SevenNet-l3i5 (machine-learned potential) run on LuScO2 [R-3m] finished: mean atomic volume = 16.1 Å^3/atom
PET-OMat-S (machine-learned potential) run on Zn9Al2Ga [P-1] finished: mean atomic volume = 15.9 Å^3/atom
SevenNet-l3i5+D3(BJ) (machine-learned potential) run on dehydroxylated pyrophyllite (Al2Si4O11) [P-1] finished: mean atomic volume = 13.1 Å^3/atom [measured: volume = 13.06 Å³/atom (diffraction)]
DFT-PBEsol run on ordered PbZnS1.5Te0.5 [P3m1] finished: mean atomic volume = 27.3 Å^3/atom
SCAN run on Rh2ZnSi [P4/mmm] finished: mean atomic volume = 12.8 Å^3/atom
r2SCAN+D3(BJ) run on ZrS2 [R-3m], under biaxial strain of -3% in the (0001) plane finished: mean atomic volume = 22.2 Å^3/atom
MACE-MPA-0 (machine-learned potential) run on Ga5Al3N7P [P3m1] finished: mean atomic volume = 12.3 Å^3/atom
DFT-HSE06 run on ordered CdS0.25Se0.25Te0.5 [R3m] finished: mean atomic volume = 31.1 Å^3/atom